DFT results

[DFT-r2SCAN] Cd2Mg2SeTe3 (space group No. 5), neutral Te-site vacancy (V_Te), Te-rich chemical potentials: formation energy E_f = 3.12 eV
[DFT-HSE06] GaInO4Zn (space group No. 10): calculated minimum direct band gap = 3.35 eV, calculated SOC-corrected band gap = 3.02 eV, mass per unit volume = 6.38 g/cm^3, energy relative to competing phases = 12 meV atom⁻¹; vs experiment: GaInO4Zn (R-3m): band gap = 3.5 eV (single crystal), band gap = 3.27 eV (powder, optical gap); GaInO4Zn (amorphous): density = 5.9 g/cm³ (film, X-ray reflectivity)
[DFT-r2SCAN] Ga2O6Sr3 (space group No. 14): formation enthalpy = -2.59 eV per atom
[DFT-r2SCAN] LaIrIn2 (space group Cmcm): G-modulus = 28 GPa, Young's modulus = 76 GPa